Computed values

When monoclinic Sb4N3F3 (space group C2/m) is calculated with SCAN, the computed bandgap energy is 0.40 eV.
When monoclinic WMoSi4 (space group P2) (-1.5% biaxial strain in the (001) plane) is calculated with r²SCAN (remark: doubtful: the gap is so narrow that the bands may be crossed or inverted), the computed E_g^dir is 0.745 eV.
When sellaite (MgF2) (-1.2% biaxial strain in the (001) plane) is calculated with GGA-PBEsol, the elastic strain energy is 2.336 meV atom⁻¹ and the average in-plane stress (tensile positive) is -2.346 GPa.
When NaTlO (space group P63mc) (+1% biaxial strain in the (0001) plane) is calculated with GW (G₀W₀@PBE), the computed bandgap energy is 1.60 eV.
When AgInCl4 (space group C2/m) is calculated with PET-OMAD-S+D3(BJ) (machine-learned potential), the bulk modulus K is 23 GPa.
We ran PET-OMat-S (machine-learned potential) on Ni3Cd3Te4 (space group Pm) and found that its ΔH_f is -0.14 eV/atom.
When trigonal Ti4In2CN (space group P-3m1) is calculated with r²SCAN, the density of electronic states g(E) within roughly 0.2 eV on either side of the Fermi level is 0.387 states/eV per atom.
We ran GGA-PBE on a sheet of In2Ga2SSe3 (-1.5% biaxial strain in its plane) (remark: doubtful) and found that its E_vac − E_CBM is 3.98 eV.
When orthorhombic AlB3N4 (space group Imm2) (at 1.5 GPa) is calculated with r²SCAN+D3(BJ) (remark: doubtful), the hole effective mass (harmonic mean over directions) is 1.131 m₀.
We ran SCAN on rhombohedral BiFeO3 (at 2 GPa) and found that its magnetization M is 0.00 μB/atom. Experiment gives BiFeO3 (perovskite) a saturation moment per atom of 0.01 μB (in a saturating field, 5 K, weak ferromagnetism of canted antiferromagnet, epitaxial film, SQUID magnetometry).
When orthorhombic In4Al2Sb3As3 (space group Pmm2) is calculated with PET-OMAD-S (machine-learned potential), the atomic volume is 29.4 A^3/atom.
When molybdomenite (PbSeO3) (+1.6% biaxial strain in the (001) plane) is calculated with LDA, the elastic strain energy is 2.757 meV atom⁻¹ and the average in-plane stress (tensile positive) is 1.712 GPa.
When orthorhombic HfSi (space group Cmmm) is calculated with GGA-PBEsol (remark: without LO-TO splitting), the highest optical phonon frequency at Γ is 318 1/cm.
We ran PBE+D3(BJ) on rhombohedral GeSiC2 (space group R3m) (at 2 GPa) and found that its atomic volume is 11.7 A^3/atom.
We ran HSEsol on rhombohedral Hg2Cd3S2Se3 (space group R3m) and found that its computed bandgap energy is 0.63 eV.
We ran GGA-PBE on tetragonal VO (space group I-4m2) (on the lattice of FeO) and found that its density of electronic states g(E) within roughly 0.4 eV on either side of the Fermi level is 0.853 states/eV per atom and its max. atomic spin moment m_s is 1.380 μ_B.
When zinc-blende GaBi (space group F-43m) (-0.8% uniaxial strain along [001]) is calculated with GGA-PBEsol (remark: doubtful: the k-mesh, or the interpolation on it, may be too coarse), the density of electronic states g(E) within roughly 0.2 eV on either side of the Fermi level is 0.109 states/eV per atom.
We ran GGA-PBE on trigonal YbMg2Bi2 (space group P-3m1) and found that its lowest ω_opt(Γ) (< 0 if imaginary) is 56.67 1/cm.
When rhombohedral BiMnO3 (space group R3m) (-3% biaxial strain in the (11-20) plane) is calculated with GGA-PBE, the magnetization M is 0.80 μB/atom. In the lab, unstrained BiMnO3 (monoclinic distorted perovskite, C2/c) shows a saturation moment per atom of 0.784 μB (magnetization).
We ran HSE06@PBE on rhombohedral Zn3S2Se (space group R3) and found that its computed E_g^dir is 2.872 eV.
We ran PET-OMat-S (machine-learned potential) on tetragonal PtPdNi2 (space group I-4m2) and found that its bulk modulus K is 194 GPa.
When trigonal PbSiN2 (space group P3m1) (+1% biaxial strain in the (0001) plane) is calculated with PBE+D3(BJ), the hole effective mass (harmonic mean over directions) is 0.462 m₀, the elastic strain energy is 3.015 meV atom⁻¹ and the average in-plane stress (tensile positive) is 3.252 GPa.
We ran PET-MAD-S 1.6 (machine-learned potential) on tetragonal Ta2CuAl5 (space group P4/mmm) and found that its ΔH_f is -0.26 eV/atom.
We ran LDA on monoclinic ZrMoCl4 (space group P2/m) and found that its atomic volume is 18.8 A^3/atom.